DFT results

[HSE06+D3(BJ)] Zr3VSe8 (zirconium vanadium selenide) (R-3m), two-dimensional crystal, number of layers: 1 (remark: doubtful: the cells may be in different spin or electronic states, so their differences needn't come from the stated change): calculated bandgap = 0.35 eV
[SG4] LaH6P3O12 (P3), arsenic on the phosphorus site, on 1 of 9 sublattice sites (remark: doubtful: it includes the strain energy of another functional's geometry): substitution energy = 4.04 eV
[MACE-MPA-0 (machine-learned potential)] Sr2AgAu5Ga8 intermetallic (I4mm): Hill shear modulus = 15.15 GPa, Young's modulus E in the Hill approximation = 42.04 GPa, largest normal-mode wavenumber at the simulation cell's Brillouin-zone center = 164.6 cm-1, ΔH_mix relative to SrAg3Ga4 (P4/mmm) and SrAu3Ga4 (P4/mmm) = -1.236 meV atom⁻¹, Poisson's ratio (Voigt–Reuss–Hill average) = 0.387, polycrystalline longitudinal elastic wave velocity vl = 3.058 km/s
[DFT-r2SCAN] MnRuFeAl intermetallic (R3m) (remark: doubtful): mean density of states in a window of roughly ±0.4 eV centred on EF = 0.664 states/eV per atom, maximum atom-resolved spin moment = 2.900 μB
[WC] Fe6SiGe (P4/mmm): total magnetic moment per atom = 1.26 μB per atom
[DFT-PBEsol] V8Ir intermetallic (I4/mmm): mean density of states in a window of roughly ±0.2 eV centred on EF = 1.084 states/eV per atom
[r2SCAN+rVV10] Ti3WZn2 intermetallic (P4/mmm): mean density of states in a window of roughly ±0.4 eV centred on EF = 0.820 states/eV per atom
[DFT-HSE06] ordered In0.375Ga0.125Al0.5P (P3m1), silicon on the gallium site, on 1 of 4 sublattice sites: calculated HOMO-LUMO gap = 0.000 eV
[DFT-HSE06] Zr3TiN4 (Cmmm): mean density of states in a window of roughly ±0.4 eV centred on EF = 0.310 states/eV per atom
[DFT-PBEsol] Mg4PdBi intermetallic (C2/c), (0 0 1) surface plane, 5.3 Å thick film: E_surf = 0.81 J/m²
[BEEF-vdW] WMoVSe6 (tungsten molybdenum vanadium selenide), neutral molybdenum-on-selenium antisite defect (next to 2 Mo and 1 W) in a sheet, periodic cell with 27 atoms: total magnetic moment per cell = 1 μB, maximum atom-resolved spin moment = 0.592 μB
[DFT-r2SCAN] MgCd2Zn3S6 (magnesium cadmium zinc sulfide) (P3m1): a-axis lattice constant = 3.944 Å, c = 19.54 Å
[optB88-vdW] Zr2Pt9Sn intermetallic (P4/mmm), neutral platinum vacancy (site 2 of 4), 24-atom supercell, elemental reference states (remark: doubtful: it includes the strain energy of another functional's geometry): defect formation energy = 1.88 eV
[v2-sregTM] CaNiSi3 (calcium nickel silicide) (I4mm), neutral nickel-on-calcium antisite defect, periodic cell with 25 atoms: mean density of states in a window of roughly ±0.4 eV centred on EF = 0.335 states/eV per atom
[DFT-PBEsol] UPtSn (P-62m): formation energy from the elements = -0.40 eV/atom
[BEEF-vdW] Ag2RuBr6 (silver ruthenium bromide) (R-3): bulk modulus B = 14 GPa
[DFT-HSE06] Al3AuNiPdHf3 (P3), neutral gold-on-aluminum antisite defect, periodic cell with 27 atoms: mean density of states in a window of roughly ±0.4 eV centred on EF = 0.416 states/eV per atom
[rMS-RPBEl] orthorhombic PtSi (Pnma): mean atomic volume = 14.9 Å^3/atom; vs experimental value: volume = 14.79 Å³/atom (diffraction)
[DFT-HSE06] ordered CaMgSi0.25Ge0.75 (I4mm): mean atomic volume = 23.7 Å^3/atom
[r2SCAN+SOC] NbWMo6 intermetallic (P4/mmm), neutral tungsten vacancy, 32-atom supercell, elemental reference states: defect formation energy = 3.70 eV
[DFT-PBEsol] HoRu2Ge2 (holmium ruthenium germanide) (I4/mmm), (1 0 0) surface plane, 8.4 Å thick film: spin polarisation near the Fermi level = -46.98 %, maximum atom-resolved spin moment = 3.611 μB
[DFT-PBEsol] TlIn7Te4 (thallium indium telluride) (Cm): mean density of states in a window of roughly ±0.4 eV centred on EF = 0.322 states/eV per atom, ΔH_mix relative to In2Te (P63/mmc) and Tl2Te (P63/mmc) = 2.612 meV atom⁻¹
[DFT-r2SCAN] ScRh6Ga5 intermetallic (C2/m), zinc on the gallium site (site 3 of 3), on 1 of 15 sublattice sites: a-axis lattice constant = 4.284 Å, b-axis lattice constant = 12.84 Å, c = 6.068 Å, average distance from the dopant site to its 8 nearest neighbors = 2.618 Å, per-atom volume change ΔV/V0 = -0.173 %
[DFT-r2SCAN] ZnIn2SiO6 (R-3), Fe substituting for Si, 1 in 4: substitution energy = 4.97 eV